When OsO4 (space group I-42m) is calculated with rev-vdW-DF2, the elastic constant C33 is 22.27 GPa, the elastic constant C44 is 10.22 GPa and the Poisson's ratio (Hill average) is 0.214.
We ran HSE06 hybrid DFT on ScTa2Mg2 (space group I4/mmm) (remark: doubtful: it includes the strain energy of another functional's geometry) and found that its formation energy is 0.2 eV per atom.
When Al4InYSc6N12 (space group Cm) is calculated with DFT (PBEsol), the formation energy is -1.4 eV per atom.
We ran PET-OMat-S (machine-learned potential) on ZnNi8 (space group I4/mmm) (under uniaxial strain of -2% in the [110] direction) and found that its volume is 11 Å³ per atom.
We ran mBEEF on Al2Sn2O7 (space group C2/c) (remark: doubtful) and found that its hole mass (harmonic mean over directions) is 1.797 m_e.
We ran DFT (PBEsol) on Co5NbTi4 (space group P4/mmm) (16 GPa) and found that its lattice constant a is 2.815 Å, its lattice constant c is 15.04 Å, its density is 8.065 g/cm³, its mean distance to the nearest neighbour is 2.461 Å, its shortest distance from Ti to its first shell of neighbours is 2.400 Å and its longest distance from Ti to its first shell of neighbours is 2.949 Å.
When Al3Mn3SiGe2 (space group Aem2) is calculated with PBEsol0, the calculated band gap is 2.7 eV.
We ran DFT (PBEsol) on Co4La2GeSb3 (space group P-4m2) and found that its net magnetic moment is 0.1 μB per atom.
We ran EAM (force field) on W5Mo7 (space group P2/m) (+1% biaxial strain in the (001) plane) and found that its volume is 16 Å³ per atom.
We ran PET-OMat-S (machine-learned potential) on Sr2HfNiO6 (space group P4/mmm) (-0.75% biaxial strain in the (110) plane) and found that its energy relative to the unstrained cell is 1.182 meV/atom and its mean in-plane stress, positive in tension is -1.953 GPa.
When RuHf3C2N2 (space group R-3m) is calculated with PET-OMat-S (machine-learned potential), the formation energy is -1.0 eV per atom.
When ordered HgSe0.125Te0.875 (space group Fmm2) is calculated with r2SCAN meta-GGA, the formation energy is -0.2 eV per atom.
We ran r2SCAN meta-GGA on HgCd2MgS4 (space group I-42m) (under uniaxial strain of +0.8% in the [100] direction) and found that its onset of strong absorption (10 per μm) is 2.975 eV, its reflectance at 589 nm is 19.84 %, its refractive index at 589 nm is 2.581, its extinction coefficient at 589 nm is 0.238, its refractive index at 193 nm is 2.413 and its extinction coefficient at 193 nm is 1.385.
We ran r2SCAN meta-GGA on ZrGeO4 (space group C2/m) and found that its hole mass (harmonic mean over directions) is 2.457 m_e and its median energy of the optical transitions is 9.361 eV.
When WTiS2Se2 (space group P-3m1) (biaxially strained by +1% in the (0001) plane) is calculated with GFN1-xTB (tight binding) (remark: doubtful: it relaxed to a cell whose proportions differ from the given one's by over 8%), the calculated band gap is 0.0 eV.
We ran r2SCAN meta-GGA on Rh8Ge (space group I4/mmm) (biaxially strained by +3% in the (110) plane, cell otherwise fixed) and found that its mean distance to the nearest neighbour is 2.695 Å, its shortest distance from Ge to its first shell of neighbours is 2.706 Å and its longest distance from Ge to its first shell of neighbours is 2.824 Å.
When Ca2Cr2N3 (space group C2/m) is calculated with DFT (PBEsol), the mean distance from the Cr site to its 4 nearest neighbours is 1.898 Å.
We ran DFT (PBEsol) on AlMn2B2 MAB phase and found that its volume is 9 Å³ per atom. As measured, it has a volume of 9.35 Å³/atom (diffraction).
When Pt2TeSe6 (space group P-31m) is calculated with optB88-vdW (remark: doubtful: it relaxed to a cell whose proportions differ from the given one's by over 8%), the lowest optical phonon at the zone centre (negative if imaginary) is 31.96 cm⁻¹.
We ran DFT (PBEsol) on Zr4HfTaMo2C8 (space group C2/m) (+1% biaxial strain in the (001) plane) and found that its volume is 12 Å³ per atom.
When Pt6GeSi2 (space group Cmcm) is calculated with DFT (PBEsol), the formation energy is -0.6 eV per atom.
When In2PdRh (space group P4/mmm) (initialized in form 2 of P4/mmm) is calculated with DFT (PBEsol), the density of states within about 0.2 eV of the Fermi level is 0.499 states/eV per atom, the mean Fermi velocity is 5.049 10⁵ m/s, the shear modulus (Hill average) is 36.99 GPa, the Young's modulus (Hill average) is 102.8 GPa, the elastic constant C11 is 180.9 GPa and the elastic constant C12 is 136.7 GPa.
When C20H12F2N4O4 (space group Cc) is calculated with r2SCAN+D3(BJ), the formation energy is -0.3 eV per atom.
We ran HSE06 hybrid DFT on KYIn2Cl6 (space group R3) (+4.5% shear strain between [1-100] and [0001]) and found that its mean distance to the nearest neighbour is 2.783 Å, its shortest distance from Cl to its first shell of neighbours is 2.621 Å and its longest distance from Cl to its first shell of neighbours is 2.674 Å.
When Ga5H9 (space group I4mm) is calculated with PET-MAD-S 1.6+D3(BJ) (machine-learned potential), the volume is 17 Å³ per atom.
We ran r2SCAN meta-GGA on ZrTa2Ti3Sn3 (space group Amm2) and found that its density of states within about 0.2 eV of the Fermi level is 0.545 states/eV per atom, its shear modulus (Hill average) is 44.59 GPa, its Young's modulus (Hill average) is 120.9 GPa, its Poisson's ratio (Hill average) is 0.355, its longitudinal speed of sound in a polycrystal is 4.691 km/s and its transverse speed of sound in a polycrystal is 2.224 km/s.
We ran r2SCAN meta-GGA on W2V6Ti3Ta (space group R-3m) (R-3m-ordered, unlike-pair fraction 12%) and found that its density is 8.996 g/cm³, its mean distance to the nearest neighbour is 2.669 Å, its lattice constant a is 5.080 Å and its lattice constant c is 49.45 Å.
We ran r2SCAN meta-GGA on Bi2FeSrO6 (space group R3) (↑↑↓) and found that its net magnetic moment is 0.1 μB per atom.
When Cu4HfSc5 (space group P4/mmm) is calculated with PET-OMat-S (machine-learned potential), the lowest optical phonon at the zone centre (negative if imaginary) is 51.39 cm⁻¹.
When CBrN (space group I4mm) (2 GPa) is calculated with DD-PBE0, the calculated band gap is 7.6 eV.
We ran r2SCAN meta-GGA on SnCdAsP (space group C2) and found that its volume is 27 Å³ per atom.
When C10H14N4O3 (space group P-1) (at 2 GPa) is calculated with rVV10 (remark: doubtful), the hole mass (harmonic mean over directions) is 6.586 m_e.